Computed values

Nb₂TaCN₂ (010) surface (space group Immm, orthorhombic), thickness t = 8.8 Å by PBE → theoretical bandgap energy 0.00 eV
C15 Pt₂Sr by PET-OMat-S (machine-learned potential) → atomic volume 20.4 Å^3/atom
Ga₂InN₃ (space group P3m1, trigonal) by AM05 → theoretical max. energy gap near EF 0.428 eV, theoretical energy gap between occupied and unoccupied states 0.428 eV
GaIn₂ (001) surface (space group I4/mmm, tetragonal), thickness t = 18.9 Å by PET-OMAD-S (machine-learned potential) → surface energy 0.45 J m⁻²
GeAs, isolated sheet by WC → VBM depth below vacuum 5.16 eV
MnPtSeS3, sheet by PBE → net spin moment 0.50 μB per atom
InHg (space group R3̄m, rhombohedral), substitutional Si impurity at the In site, +2.4% equibiaxial strain parallel to (0001), Si doping level 6.25% by PBEsol → density of states N(E) averaged over approximately EF ± 0.4 eV 0.426 states/eV per atom
SnNbS₄ (space group P2/m, monoclinic), isolated sheet, 1-layer slab by PBE+D3(BJ) → WF 5.67 eV
CrWNb₂N₂ (space group P4mm, tetragonal) by PBE → bulk modulus K 293 GPa
Sn2GeSe6 (space group C2/m) by PBE+D3(BJ) → ΔHf -0.29 eV per atom
ZnSiO3 (space group C2/m), (100) surface, 11.8 Å film by HSE06@PBE → VBM depth below vacuum 7.79 eV
ZnHg₂TeS₂ (space group Imm2, orthorhombic) by r²SCAN → atomic volume 26.6 Å^3/atom
Ge₃SSeTe (010) surface (space group Cm, monoclinic), thickness t = 10.0 Å by PBE → average nearest-neighbor distance ⟨dNN⟩ 2.542 Å, geometric slab thickness excluding atomic radii 8.414 Å, minimum interatomic distance 2.288 Å
cubic Laves phase Cr₂Nb, substitutional W impurity at the Nb site, site fraction 1/8 by LDA (remark: doubtful) → density of states N(E) averaged over approximately EF ± 0.4 eV 1.094 states/eV per atom
Cd2Mg5Hg3S8TeSe (space group Pm) by PBEsol → effective mass of electrons 0.13 mₑ
BiLiI₄ (space group Imma, orthorhombic) by SCAN (remark: doubtful: it includes the strain energy of another functional's geometry) → ΔHf -0.90 eV per atom
ZrHfBr5Cl (space group Cm) by rev-vdW-DF2 → avg. distance from Cl to its 2 NNs 2.543 Å, avg. distance from Br to its 2 NNs 2.684 Å
ZnCd₃Te₂S₂ (space group Cmm2, orthorhombic) by PBEsol → avg. distance from S to its 4 NNs 2.520 Å
MoWS₄ (space group Pmmn, orthorhombic), isolated sheet, 1-layer slab by LDA → theoretical minimum direct energy gap 1.830 eV [observed: bulk Mo0.5W0.5S2 (alloy, 2H, P63/mmc): smallest direct gap = 1.94 eV (80 K, reflectance spectroscopy)]
SnSi5 (space group Imm2), (010) surface, 17.8 Å film, hydrogen-capped by HSE06 → theoretical minimum direct energy gap 1.116 eV
Ta2Si3C5 (space group R3m), neutral Si vacancy (site 1 of 3), 40-atom cell, from the pure elements by PBEsol → defect formation energy 4.60 eV
Sn₃ZrSe₂S₆ (space group C2/m, monoclinic) by PET-MAD-S 1.6+D3(BJ) (machine-learned potential) → bulk modulus K 36 GPa
Mg3Zn5O8 (space group P3m1), Ag substituting for Zn (site 5 of 5), 1 in 15 by SevenNet-l3i5 (machine-learned potential) → energy of substitution 3.59 eV
Si₈Ge₇C (space group F4̄3m, cubic) by LDA → theoretical bandgap energy 0.00 eV